As measured, CuAlSe2 (I-42d) has a volume of 21.54 Å³/atom (diffraction). When chalcopyrite CuAlSe2 is calculated with RPBE, the cell volume per atom is 23.8 Å3/atom. When CuAlAsBr in I212121 (+1.6% biaxial strain in the (001) plane, other dimensions held) is calculated with PBE, the calculated minimum direct band gap is 1.138 eV. We ran RPBE on WZ InP and found that its ΔE relative to the ZB phase is 5.88 meV atom⁻¹. We ran CHGNet 0.3.0+D3(BJ) (machine-learned potential) on rhombohedral BaTiO3 in R3m (-1.6% equibiaxial strain in (10-10)) and found that its lowest optical phonon frequency at Γ (imaginary shown as negative) is 98.33 cm-1. When Ni3S4 (nickel sulfide) in Fd-3m (-2.4% equibiaxial strain in (001), other strain components zero) is calculated with PBEsol, the average distance from each atom to its closest neighbor is 2.141 Å, the d_min(Ni–first shell) is 2.112 Å and the distance from Ni to its farthest first-shell neighbor is 2.228 Å. When Ga3AlIn2N6 (gallium aluminum indium nitride) in P31m is calculated with PBE, the calculated minimum direct band gap is 1.370 eV. In the lab, CoTiSn (F-43m) shows a volume of 18.08 Å³/atom (diffraction). We ran PBE on CoTiSn intermetallic in P63/mmc and found that its cell volume per atom is 15.7 Å3/atom. When HgBrI in P-4m2 is calculated with PBE+D3(BJ), the bulk modulus B_0 is 15 GPa. When LiAg2Al (Fm-3m) is measured, a = 6.316 Å (diffraction). We ran PBEsol on LiAg2Al intermetallic in Fm-3m and found that its unit-cell parameter a is 6.238 Å, its calculated density is 6.833 g/cm³ and its average distance from each atom to its closest neighbor is 2.701 Å. We ran LDA on In2Al2SbAs3 in Pm and found that its electron band mass is 0.04 m_0. We ran PET-OMat-S (machine-learned potential) on Cd3Zn3S5Se in P3m1 (remark: without LO-TO splitting) and found that its maximum zone-center phonon frequency (no LO-TO splitting) is 318 cm-1. We ran PBE on cubic WO3 (remark: without LO-TO splitting) and found that its maximum zone-center phonon frequency (no LO-TO splitting) is 561 cm-1. When GaBNAs in P-6m2 is calculated with LDA, the harmonic average of the effective mass of holes over crystal directions is 0.182 m_0. When Pb4S2SeTe in Pmm2 is calculated with HSE06@PBE (remark: doubtful: the step to a band edge, which was taken from another method's bands, may not hold here), the calculated minimum direct band gap is 0.682 eV. As measured, NbN (P-6m2) has a = 2.95, c = 2.772 Å (WC type, N-deficient, NbN0.80-NbN0.90). As measured, NbN (NaCl type, Fm-3m) has a density of 8.4 g/cm³. We ran PBE on WC-type NbN in P-6m2 and found that its unit-cell parameter a is 2.961 Å, its lattice parameter c is 2.882 Å, its calculated density is 8.111 g/cm³, its average distance from each atom to its closest neighbor is 2.236 Å and its shortest interatomic distance involving Nb is 2.236 Å. When RbSnBr2I in P4/mmm is calculated with MS2, the harmonic average of the effective mass of holes over crystal directions is 0.049 m_0. When Cd6SSe4Te in P3m1 is calculated with Stillinger-Weber (force field), the stiffness matrix element C44 is 27.55 GPa, the polycrystalline Poisson's ratio ν (Hill average) is 0.262, the speed of sound (longitudinal, polycrystalline) is 4.007 km/s, the S-wave velocity of the polycrystalline material is 2.275 km/s and the elastic-constant Debye temperature T_D is 247.6 K. We ran r2SCANh on HgV2P4O14 in P-1 (-3% equibiaxial strain in (010)) and found that its magnetic moment is 0.19 μB/atom. When Ti8CN3 in P2/m (under uniaxial strain of +3% in the [010] direction) is calculated with PET-MAD-S 1.6 (machine-learned potential), the cell volume per atom is 12.7 Å3/atom. We ran PBEsol on Sn2GeSi3N8 in Pm and found that its d_min(Si–first shell) is 1.724 Å and its distance from Si to its farthest first-shell neighbor is 1.795 Å. When SnSiGe2 in P3m1 is calculated with r2SCAN, the calculated band-gap energy is 0.00 eV. Measurements on Sr3ScNiO6 (R-3c) find a = 9.659, c = 10.855 Å (powder XRD). We ran PBE+U on Sr3ScNiO6 (strontium scandium nickel oxide) in R-3c and found that its unit-cell parameter a is 9.761 Å and its lattice parameter c is 10.96 Å. When WC-type MoN is calculated with PBE+D2 (remark: doubtful: it includes the strain energy of another functional's geometry), the E − E(P63mc) is 109.2 meV atom⁻¹. We ran PBEsol on KCaCO3F in P-6m2 (-3.6% biaxial strain in the (0001) plane, other dimensions held) (remark: without LO-TO splitting) and found that its maximum zone-center phonon frequency (no LO-TO splitting) is 1501 cm-1.